Simulation summary

We ran WC on the (100) facet of HfTiO₄ (C2/m) (5.0 Å slab) and found that its conduction band minimum below the vacuum level is 3.38 eV.

We ran PBE+D3(BJ) on the (001) facet of orthorhombic CaBr₂ (4.3 Å slab) and found that its conduction band minimum below the vacuum level is 2.32 eV.

When the (100) surface of In2SbAs (P-4m2) (11.4 Å film) is calculated with DFT-PBE, the conduction band minimum below the vacuum level is 4.18 eV.

Measurements on CdF2 (fluorite, Fm-3m) find an electron affinity of 4 eV (single crystal, photoemission yield). We ran DFT-PBEsol on the (111) facet of fluorite CdF₂ (Fm-3m) (15.8 Å slab) and found that its conduction band minimum below the vacuum level is 5.42 eV.

Experiment gives TiO2 (phase not stated) an electron affinity of 4 eV. When the (010) facet of columbite TiO₂ (11.0 Å slab) is calculated with DFT-PBE, the conduction band minimum below the vacuum level is 4.41 eV.

We ran DFT-PBEsol on the (11-20) facet of CdZn₄Se₅ (R3m) (8.1 Å slab) and found that its conduction band minimum below the vacuum level is 3.98 eV.

We ran DFT-PBEsol on the (100) facet of PbCdSe₂ (Pmn2₁) (4.0 Å slab) and found that its conduction band minimum below the vacuum level is 4.16 eV.

We ran DFT-HSE06 on an atomically thin sheet of Sb₄SSe₂Te₃ (Cm) (3-layer-thick film) (remark: doubtful) and found that its conduction band minimum below the vacuum level is 4.88 eV.

In experiments on AlN (P63mc), the electron affinity is 1.9 eV. When the (10-10) facet of wurtzite AlN (P6₃mc) (13.5 Å slab) is calculated with DFT-PBEsol, the conduction band minimum below the vacuum level is 3.04 eV.

When a (100)-oriented film of TaPO₅ (≈10-Å-thick layer with the outermost O substituted by Se, indices in the ordered crystal's lattice basis) is calculated with DFT-PBEsol, the conduction band minimum below the vacuum level is 4.74 eV.

When the (100) facet of BiCuSeO (P4/nmm) (7.8 Å slab) is calculated with DFT-PBEsol, the conduction band minimum below the vacuum level is 3.79 eV.

Measurements on MoTe2 (P63/mmc) find an electron affinity of 4.14 eV (film, 5.6 nm, UPS valence edge combined with the Tauc gap). We ran DFT-HSE06 on an atomically thin sheet of 2H-MoTe₂ (4-layer-thick film) and found that its conduction band minimum below the vacuum level is 3.86 eV.